1. Ga4GeBi2Se (I-42m): r2SCAN meta-GGA calculated band gap 0.00 eV
2. PdSn4 (Ccce): DFT (PBEsol) energy of formation -0.30 eV per atom [expt.: formation enthalpy -135 kJ/mol, or -0.2798 eV/atom]
3. MnZn2CoSe4 (P-42m), uniaxial ε_[001] = +1.5%, ε⊥ = 0: DFT (PBEsol) (remark: doubtful: a reported test of magnetic order or of stability may not show what is said of it) net moment 0.25 μB per atom
4. SrCa2SnO (P4/mmm): DFT-LDA shear modulus (Hill average) 49.88 GPa, Young's modulus (Hill average) 118.5 GPa, elastic constant C11 120.6 GPa, elastic constant C12 41.96 GPa, elastic constant C13 26.92 GPa, elastic constant C33 136.7 GPa
5. ordered In0.8Al0.2As0.8Sb0.2 (R3m): HSE06 hybrid DFT calculated smallest direct gap 0.520 eV, hole mass (harmonic mean over directions) 0.098 m_e
6. BeZn2Se2Te (P3m1): DFT (PBEsol) (remark: without LO-TO splitting) top optical phonon 522 cm⁻¹
7. AlPS2Se2 (P1): r2SCAN meta-GGA transverse speed of sound in a polycrystal 2.293 km/s, elastic Debye temperature 259.3 K
8. Al4P3As (P-4m2), +0.8% uniaxial strain along [100]: MN12-SX calculated band gap 2.15 eV
9. IrCuZn4 (P4/mmm): HSE06 hybrid DFT density of states within about 0.2 eV of the Fermi level 0.251 states/eV per atom
10. Gd2ScInO (P4/mmm): DFT (PBEsol) (remark: not the ground state) elastic constant C33 158.8 GPa, elastic constant C44 61.07 GPa, largest spin moment on one atom 6.832 μB, Poisson's ratio (Hill average) 0.260, longitudinal speed of sound in a polycrystal 4.413 km/s, transverse speed of sound in a polycrystal 2.513 km/s
11. ordered YSc0.5In0.5N2 (Pmmm), at 10 gigapascals: HSE06 hybrid DFT calculated band gap 1.77 eV
12. Ba2Mg3Ag (R-3m): r2SCAN meta-GGA energy of formation -0.09 eV per atom
13. ordered Mg0.2Zn0.8S0.2Se0.8 (I-4m2), cell parameters taken from CdZn4SSe4: r2SCAN meta-GGA lowest optical phonon at the zone centre (negative if imaginary) 50.45 cm⁻¹
14. Ti4Si3Pt (Cmmm): PET-MAD-S 1.6 (machine-learned potential) (remark: without LO-TO splitting) top optical phonon 370 cm⁻¹
15. Ti2Ag (I4/mmm), ε_[001] = -1.5%, uniaxial: DFT (PBEsol) volume 16.6 Å³ per atom
16. In3Ga2Al2As7 (I-4m2): DFT (PBEsol) (remark: without LO-TO splitting) top optical phonon 363 cm⁻¹
17. CsCo2P2 (I4/mmm): r2SCAN meta-GGA volume 19.7 Å³ per atom
18. ordered In0.5Ga0.5VO4 (C2/m): r2SCAN+D3(BJ)-ATM energy of formation -2.32 eV per atom
19. HfTi2SiC4 (P3m1): DFT (PBEsol) energy of formation -0.16 eV per atom
20. Ga7P3Bi2Sb2 (R3m): PET-OMat-S (machine-learned potential) shear modulus (Hill average) 26.73 GPa, Young's modulus (Hill average) 67.86 GPa, elastic constant C11 86.25 GPa, elastic constant C12 30.92 GPa, elastic constant C13 27.22 GPa, elastic constant C33 98.65 GPa
21. CaMg3Ge8 (R-3m): MACE-MPA-0 (machine-learned potential) lowest optical phonon at the zone centre (negative if imaginary) 66.83 cm⁻¹
22. Ta2NbSi (Ama2), -1% biaxial strain in the (010) plane: DFT (PBEsol) calculated band gap 0.00 eV
23. MgS (R3m): DFT (PBEsol) volume 22.6 Å³ per atom [expt.: MgS (Fm-3m): volume 17.61 Å³/atom (diffraction)]
24. BaSr2La3N3O3 (Cm): SOGGA11 (remark: doubtful) mean electron mass 0.78 electron masses
25. CaP2O6 (C2/m): DFT-LDA energy of formation -2.59 eV per atom [expt.: CaP2O6 (amorphous): formation enthalpy -587 kcal/mol (298 K)]
26. Ca3HfZr2N6 (C2/m): SOGGA hole mass (harmonic mean over directions) 0.387 m_e, highest zone-centre vibration of the computed cell 609.8 cm⁻¹, energy of mixing from CaHfN2 and CaZrN2 in the R-3m structure 0.983 meV/atom
27. HgTe (F-43m): r2SCAN meta-GGA mean lattice thermal conductivity at 300 K 1.274 W/(m K), mean lattice thermal conductivity at 300 K with a single isotope of each element 1.277 W/(m K) [expt.: thermal conductivity 0.02 W/(cm K)]
28. ordered Hg0.4Zn0.6S0.8Se0.2 (R3m): DFT (PBEsol) (remark: doubtful) mean lattice thermal conductivity at 300 K 1.546 W/(m K), lattice thermal conductivity along the c axis at 300 K 0.550 W/(m K), mean lattice thermal conductivity at 300 K with a single isotope of each element 1.577 W/(m K)
29. TiNb2Si2 (P4/mbm): DFT (PBEsol) resistivity at 300 K 27.4 μΩ cm
30. Zr2RuZn2 (I4/mmm): r2SCAN+D3(BJ) density of states within about 0.2 eV of the Fermi level 0.662 states/eV per atom
31. ω-Ti, ε_[1-100] = +2.4%, uniaxial: rSCAN mean Fermi velocity 2.079 10⁵ m/s
32. AgTlI2 (I4/mcm): DFT (PBEsol) volume 31.9 Å³ per atom [expt.: volume 33.30 Å³/atom (diffraction)]